Calculations on W<sub>2</sub>V<sub>2</sub>S<sub>7</sub>Se (Pm) with optB88-vdW (remark: doubtful) yield a density of electronic states g(E) within roughly 0.4 eV on either side of the Fermi level of 0.477 states/eV per atom. With DFT-r2SCAN, we obtain for the (111) surface of YSn3 (Pm-3m) (10.6 Å film) a calculated band-gap energy of 0.00 eV. Calculations on ilmenite NbLiO<sub>3</sub> (0001) (9.5 Å slab) with DFT-PBEsol yield a calculated band-gap energy of 4.05 eV. In experiments on bulk NbLiO3 (R3c), the optical gap is 3.8 eV (single crystal, approximate, absorption edge at 330 nm). Calculations on a (11-20) film of LaCuO2 (about 8 Å thick) with HSEsol yield an ionization potential (IP) of 4.92 eV. Calculations on the (11-20) surface of PtCoO2 (R-3m) (8.4 Å film) with SevenNet-0 (machine-learned potential) yield a surface energy γ of 0.55 J/m². With DFT-PBE, we obtain for delta-WN (11-20) (P-6m2) (8.5 Å slab) an electron work function of 4.47 eV. Measurements on WN (phase not stated) find a work function of 5 eV (capacitor top electrode material). Calculations on ZnSiN<sub>2</sub> (11-20) (P3m1) (7.7 Å slab) with DFT-PBE yield an ionization potential (IP) of 5.19 eV. Calculations on rhombohedral GaLaO<sub>3</sub> with RPBE yield a calculated minimum direct band gap of 3.541 eV. Experiment gives GaLaO3 (orthorhombic perovskite, Pnma) a band gap of 4.4 eV. Calculations on the point defect V<sub>Sn</sub><sup>0</sup> (site 3 of 4) in ordered Sn<sub>0.25</sub>Ge<sub>0.125</sub>Si<sub>0.625</sub> (Cm) (cell size N<sub>atoms</sub> = 48) with DFT-PBEsol yield an average displacement of first-nearest-neighbor atoms away from the defect site of -0.733 Å and a maximum atomic displacement in the host lattice of 0.861 Å. With DFT-PBE, we obtain for HfSi<sub>2</sub>N<sub>4</sub> (I-42d) a heat of formation of -1.14 eV per atom. Calculations on ordered Zr<sub>0.5</sub>Ti<sub>0.5</sub>Si (0 1 0) (Pmc2<sub>1</sub>) (10.3 Å slab) with DFT-PBEsol yield an electron work function of 3.80 eV. Calculations on InMgPO<sub>5</sub> (P2<sub>1</sub>/c) with DFT-r2SCAN yield a hole effective mass m<sub>h</sub>* harmonically averaged over directions of 4.203 m₀. With rev-vdW-DF2, we obtain for TaCrSe<sub>4</sub> (Pmn2<sub>1</sub>) a lattice parameter a of 3.500 Å, a lattice parameter b of 5.991 Å, a c lattice constant of 12.45 Å, a ρ of 6.983 g/cm3, an average nearest-neighbor distance ⟨d<sub>NN</sub>⟩ of 2.516 Å and an average layer-to-layer distance of 6.223 Å. Calculations on ordered Mg<sub>0.2</sub>Zn<sub>0.8</sub>O (R-3m) with optB88-vdW yield a calculated largest energy gap near the Fermi level of 1.597 eV and a calculated E<sub>LUMO</sub> − E<sub>HOMO</sub> of 1.597 eV. As measured, Mg0.2Zn0.8O (alloy, wurtzite, P63mc) has an optical gap of 3.75 eV (film, 300 K, nominal composition, Mg fraction 0.1725 by EDX, Tauc plot of absorption). With DFT-PBEsol, we obtain for NbZrHfN<sub>3</sub> (P3m1) an elastic stiffness constant C<sub>33</sub> of 451.7 GPa, an elastic stiffness constant C<sub>44</sub> of 220.8 GPa, a Poisson's ratio (Voigt–Reuss–Hill average) of 0.259, a polycrystalline longitudinal elastic wave velocity v<sub>l</sub> of 7.182 km s⁻¹, an isotropic aggregate V<sub>S</sub> of 4.096 km s⁻¹ and a θ<sub>D</sub> from the mean sound velocity of 605.3 K. Calculations on VYSi<sub>2</sub>S<sub>2</sub> (P4mm) with DFT-PBEsol yield a calculated band-gap energy of 0.00 eV. Calculations on the (11-20) surface of NaGeN (P63mc) (7.8 Å film) with DFT-PBE yield an ionization potential (IP) of 3.03 eV. Calculations on the point defect V<sub>Li</sub><sup>0</sup> (site 2 of 2) in Li<sub>3</sub>Sb (Pm-3m) (32-atom cell, Li-rich growth conditions) with DFT-r2SCAN yield an E<sub>form</sub> of 0.95 eV. Calculations on the point defect V<sub>N</sub><sup>0</sup> (site 3 of 8) in ordered In<sub>0.75</sub>Ga<sub>0.25</sub>N (Pm) (cell size N<sub>atoms</sub> = 32) with DFT-PBE yield a calculated largest energy gap near the Fermi level of 0.543 eV and a calculated E<sub>LUMO</sub> − E<sub>HOMO</sub> of 0.000 eV. Calculations on marcasite FeTe<sub>2</sub> (0 0 1) (Pnnm) (7.7 Å slab) with DFT-PBEsol (remark: doubtful) yield an average nearest-neighbor distance ⟨d<sub>NN</sub>⟩ of 2.412 Å, a film thickness measured between the outermost atomic centers of 5.825 Å and a shortest nearest-neighbor distance of 2.378 Å. With DFT-PBE, we obtain for the (110) surface of NaCr2S4 (P2/m) (6.0 Å film) an average nearest-neighbor distance ⟨d<sub>NN</sub>⟩ of 2.336 Å, a film thickness measured between the outermost atomic centers of 4.843 Å and a shortest nearest-neighbor distance of 2.252 Å. Calculations on TiZrHf<sub>2</sub>O<sub>8</sub> (P-42m) with DFT-PBE (remark: doubtful) yield a mean bond length at the Zr site for 4-fold coordination of 2.119 Å. With DFT-PBEsol, we obtain for MgSiN2 (R-3m) a calculated minimum direct band gap of 5.136 eV. Experiment gives MgSiN2 (Pna21) a smallest direct gap of 6.35 eV (film, optical transmittance). Calculations on a (10-10) film of GaN (about 14 Å thick, with B for the outermost Ga) with HSE06@PBE yield a calculated band-gap energy of 3.19 eV.